tetragonal Sr2Ag2MgO2Se2 (space group I4/mmm) / HSE / theoretical energy band gap: 1.91 eV
trigonal B5AlP5As (space group P3m1), +1.5% uniaxial strain along [11-20] / HSE (remark: doubtful) / theoretical energy band gap: 0.39 eV
hexagonal Kr (krypton) (space group P63/mmc) / HSE06+D3 / theoretical energy band gap: 8.64 eV [observed: Kr (solid): band gap 11.6 eV (ionization to conduction band bottom)]
monoclinic TiCr2MnO8 (space group Cm) / HSE / theoretical energy band gap: 1.53 eV
WMoS6 (space group P3m1) / sX-LDA (remark: doubtful: the gap is so narrow that the bands may be crossed or inverted) / theoretical energy band gap: 0.14 eV
monoclinic C16H11BrO (space group P21/c), at 1 GPa / DD-PBE0+SOC / theoretical energy band gap: 3.51 eV
tetragonal BaCu2O2 (space group I41/amd), +3% biaxial strain in the (110) plane / mBJ / theoretical energy band gap: 1.77 eV
orthorhombic SeO2 (selenium dioxide) (space group P212121), at 2 GPa / r2SCAN0 / theoretical energy band gap: 5.87 eV
hexagonal Cu2GaFeO4 (space group P-6m2) / HSE / theoretical energy band gap: 1.77 eV [observed: CuGa0.5Fe0.5O2 (alloy, delafossite, R-3m): optical gap 3.4 eV (film, direct)]
tetragonal PbGeAs2 (space group I-42d) / M06-2X / theoretical energy band gap: 2.37 eV
rhombohedral Pb2LaTaO6 (space group R-3) / HLE17 / theoretical energy band gap: 2.71 eV
monoclinic Au8Zn2Al (space group C2/m) / r2SCAN+SOC / theoretical energy band gap: 0.00 eV
tetragonal HfNi2Al5 (space group I4/mmm) / optB88-vdW / theoretical energy band gap: 0.00 eV
orthorhombic Ti3Nb2VGeSi2 (space group Amm2) / r²SCAN / theoretical energy band gap: 0.00 eV
triclinic C10H18Br2N4S2Sn (space group P-1), at 1.5 GPa / SCAN0 / theoretical energy band gap: 5.47 eV
tetragonal AuSn4 (space group I41/a) / GGA-PBEsol / theoretical energy band gap: 0.00 eV
tetragonal Cs2TlCl5 (space group I4mm), +1.5% uniaxial strain along [110], other dimensions held / r2SCAN0 / theoretical energy band gap: 4.51 eV
hexagonal ordered ScP0.5Sb0.5 (space group P63/mmc), on the lattice of Sc2PBi / HISS+SOC / theoretical energy band gap: 0.00 eV
trigonal CsGeSbI6 (space group P-31c) / revPBE0 / theoretical energy band gap: 3.76 eV
tetragonal ordered Sr0.2Ca0.8Ag (space group P4/mmm), -1% biaxial strain in the (001) plane / r²SCAN / theoretical energy band gap: 0.00 eV
tetragonal FeCo2Ir2ZnGa2 (space group P4mm) / HSE / theoretical energy band gap: 0.00 eV
monoclinic Hf2PtSe3Te3 (space group Cm), -0.8% uniaxial strain along [100] / HSE06+D3 / theoretical energy band gap: 0.70 eV
trigonal AuCuIn2Pb4 (space group P3m1) / r²SCAN / theoretical energy band gap: 0.00 eV
tetragonal LiAlSe2 (lithium aluminum selenide) (space group I-42d), -2.4% uniaxial strain along [100], other dimensions held / DD-RSH-CAM / theoretical energy band gap: 4.53 eV [observed: unstrained LiAlSe2 (Pna21): band gap 3.6 eV (powder, optical band gap)]